First-principles data

[r2SCAN meta-GGA] Zr2Si (zirconium silicide) in I4/mcm: electron–phonon coupling constant times mean square phonon energy = 133 meV², ω_log (r2SCAN, with any SOC correction) = 21.5 meV
[r2SCAN meta-GGA] BaPd2As2 (barium palladium arsenide) in P4/mmm, (112) facet: work function = 3.37 eV
[HSE06, on the structure from r2SCAN+U] Li2HfMoO6 (lithium hafnium molybdenum oxide) in R3: optical dielectric constant ε∞ calculated with HSE06 = 4.71
[r2SCAN meta-GGA] Ti5Ga2C3 in R-3m: bulk elastic modulus = 163 GPa
[an index that was given by hand] delafossite PtCoO2, gap: HSE06 (remark: with an index that was given by hand): mask's best-focus shift between two pitches = 6.2 nm, thickness needed to block 193 nm light to OD 3 = 70 nm, contrast of the reticle's dense line/space pattern = 98.8 %, n (film, λ = 193 nm) = 2.00, thin-film extinction coefficient (k) at λ = 193 nm = 1.52
[Boltzmann equation in r2SCAN+U] Mg4VO5 (magnesium vanadium oxide) in I4/mmm, temperature: 300 (remark: without scattering by spins): κl,avg at T = 300 K from r²SCAN+U = 31.7 W/m·K, lattice thermal conductivity along the least conductive direction at 300 K (BTE, r2SCAN+U) = 23.38 W/m·K, ratio of maximum to minimum directional lattice thermal conductivity at 300 K from the Boltzmann transport equation with r2SCAN+U = 1.54
[r2SCAN meta-GGA] KUS3 (potassium uranium sulfide) in Cmcm: E_form = -1.64 eV per atom
[Boltzmann equation in r2SCAN+U+rVV10] Ti2NaBrCl8 in P21: κC/(κP + κC) at T = 300 K (r2SCAN+U phonon BTE) = 48.00 %, lattice thermal conductivity along the least conductive direction at 300 K (BTE, r2SCAN+U) = 0.42 W/m·K, ratio of maximum to minimum directional lattice thermal conductivity at 300 K from the Boltzmann transport equation with r2SCAN+U = 1.59, mean fractional linewidth ⟨Γ/ω⟩ at T = 300 K from the r2SCAN+U phonon Boltzmann equation = 7.00 %, directionally averaged lattice thermal conductivity κ_lat at 300 K from r2SCAN+U with van der Waals corrections = 0.53 W/m·K
[r2SCAN meta-GGA] RaAg in Cmcm, (010) surface: work function = 2.17 eV
[r2SCAN+rVV10] K5(O2)Br3 in P4/mbm: density = 2.68 g cm⁻³, energy above the convex hull of competing phases = 21 meV/atom, cohesive energy per atom = 3.13 eV per atom
[r2SCAN meta-GGA] NaSc3S4 (sodium scandium sulfide) in R-3m, (01-18) facet: work function = 2.95 eV
[r2SCAN meta-GGA] C49 TiSi2 in Cmcm: G-modulus = 116 GPa, tensile modulus = 270 GPa [experiment: TiSi2 (C49, Cmcm): Young's modulus 142 GPa (film, wafer curvature); TiSi2 (Fddd): shear modulus 116.9 GPa (single crystal, Hill average of Nakamura's measured elastic constants)]
[r2SCAN meta-GGA] LuScPdB3C3Bi in R3: G-modulus = 61 GPa, tensile modulus = 155 GPa
[r2SCAN meta-GGA] SrAlSi (strontium aluminum silicide) in P-6m2: spectral bandwidth of optical hyperbolicity = 0.12 eV, CIE 1976 a,b chroma = 7, color coordinate L* = 67, CIELAB a* = -7, CIELAB yellow-blue coordinate b* = -3, smallest eigenvalue of the plasma frequency tensor = 3.23 eV
[DD-r2SCANH with spin-orbit coupling] InSi2P in Pmm2: theoretical bandgap = 1.26 eV
[r2SCAN meta-GGA] Nb5TaBa3Si4O26 in Cm: bulk elastic modulus = 95 GPa